r2SCAN meta-GGA predicts that orthorhombic SrBr2 [Pbca] has a bulk modulus of 24 GPa.

r2SCAN+U predicts that Ca3Ti2O6 [C2/m] has a bulk modulus of 116 GPa.

r2SCAN meta-GGA predicts that orthorhombic KAg(NO3)F [P212121] has a bulk modulus of 27 GPa.

DFT (PBEsol) gives cubic BaAs2O6 [P4132] a bulk modulus of 104 GPa.

r2SCAN+U gives monoclinic HfMoO4 [C2/m] a bulk modulus of 230 GPa.

r2SCAN+U gives triclinic Cs4Na2Cu5AlF24 [P-1] a bulk modulus of 48 GPa.

r2SCAN meta-GGA gives D019 Mn3Ge a bulk modulus of 70 GPa. In experiments on it, the bulk modulus is 65.9 GPa (hexagonal kagome, antiferromagnetic, single crystal, 300 K, resonant ultrasound spectroscopy).

r2SCAN meta-GGA gives Mn3MoN4 [Pmn21] a bulk modulus of 128 GPa.

r2SCAN meta-GGA gives orthorhombic Na2Cu3O4 [Pnma] a bulk modulus of 44 GPa.

r2SCAN+U predicts that tetragonal MgV2O3 [I4/mmm] has a bulk modulus of 180 GPa.

r2SCAN+rVV10 predicts that tetragonal In4SnTe3 [I4/mcm] has a bulk modulus of 34 GPa.

r2SCAN meta-GGA predicts that triclinic K8Pb2O7(O2) [P1] has a bulk modulus of 33 GPa.